Simulation summary

## TiGeSi in C2/c
DFT-LDA results
net moment: 0.00 μB/atom

## stannite CZSiS
r²SCAN results
bulk modulus: 88 GPa

## YScO3 in Pnma, no spin
r2SCAN+U+rVV10 results
density: 4.97 g/cm³
expt.: YScO3 (perovskite, Pnma): density 4.931 g/cm³ (from unit-cell volume)

## BaZnO2 (barium zinc oxide) in No. 63
a hybrid's calculation of manganese's light (HSE06 ΔSCF on r2SCAN+U's structure, scaled to measurement) results
energy of Mn²⁺'s emission: 2.119 eV

## Ba2Co(PO4)2 in No. 14, compare: mixture
RPBE against the same mixture relaxed again results
energy in RPBE above the mixture of its competing phases: -14 meV per atom

## orthorhombic CaTiO3 in Pnma, (001) surface
r2SCAN+U+rVV10 results
ionization energy: 6.40 eV

## La10Bi8O27(011) surface in No. 1, on: anion
r²SCAN results
adsorption energy of H on an anion: -0.27 eV

## Be2Sn2AsP3 in No. 5, Bi substitutional on Sn (Bi(Sn))
r2SCAN, against HSE06's band edges results
defect's donor level, below the conduction-band bottom: 0.87 eV
defect's acceptor level, above the valence-band top: 1.14 eV
defect's deepest level, from the nearer band edge: 0.61 eV
peak of the defect's emission: 0.71 eV
defect's classical barrier to capture: 0.82 eV

## Zn2HfO4 in No. 12, interstitial S (S(i))
r2SCAN, against HSE06's band edges results
defect's donor level, below the conduction-band bottom: 2.67 eV
defect's acceptor level, above the valence-band top: 2.95 eV
defect's deepest level, from the nearer band edge: 1.88 eV

## CaGe2O5 in P-1
r2SCAN+U, scaled to measurement results
energy of Mn²⁺'s emission from r2SCAN+U: 1.99 eV

## Y6Bi17CrO36 in No. 1
r2SCANh results
energy of formation: -1.88 eV/atom

## Zr5NiSn3(10-10) surface in No. 193, spin-unpolarized
GGA-PBEsol results
surface energy: 1.51 J/m2

## Cu4O3(112) surface in No. 141
RPBE results
remark: on (112), next to Cu
barrier to splitting gaseous O2 in RPBE: 0.44 eV

## NaPt2Ga4(101) surface in No. 62, slab: large
r²SCAN results
adsorption energy of H by r2SCAN: -0.009 eV

## Sc3Si2(211) surface in No. 127
r²SCAN results
adsorption energy of whole NH3 in r2SCAN: -1.40 eV

## B2 MgPd(211) surface
r²SCAN results
work function: 3.90 eV

## Fe8Pt(101) surface in No. 139
r²SCAN results
surface energy: 2.40 J/m2

## β-gallia in No. 12, interstitial As (As(i))
r2SCAN, against HSE06's band edges results
defect's donor level, below the conduction-band bottom: 1.15 eV
defect's deepest level, from the nearer band edge: 1.85 eV

## Mg8Hg7CdZn16S32(100) surface in No. 111
r²SCAN results
surface energy: 0.59 J/m2

## Gd2O2(CO3) (gadolinium dioxycarbonate) in No. 63
an estimate of Ce³⁺'s light (r2SCAN+U ΔSCF and a learned potential's force constants) results
estimated Stokes shift of Ce³⁺: 0.34 eV
estimated width of each of Ce³⁺'s two emission bands at 300 K: 252 meV

## Cd(C4H4N2)(SCN)2 in No. 12
r2SCAN+D4 results
volume: 13.8 Å³/atom

## W11Al4(12-1) surface in No. 2
r²SCAN results
surface energy: 2.88 J/m2

## MnCo5Al6 in No. 123
r2SCAN, from the Fermi surface results
mean plasma frequency: 3.79 eV

## CrSb2 (chromium diantimonide) in No. 15
r²SCAN results
density: 6.42 g/cm³
energy above competing phases: 163 meV/atom
cohesive energy: 2.79 eV/atom
states at Fermi level: 0.34 per eV per atom
expt.: CrSb2 (loellingite, Pnnm): density 7.25 g/cm³ (80 K)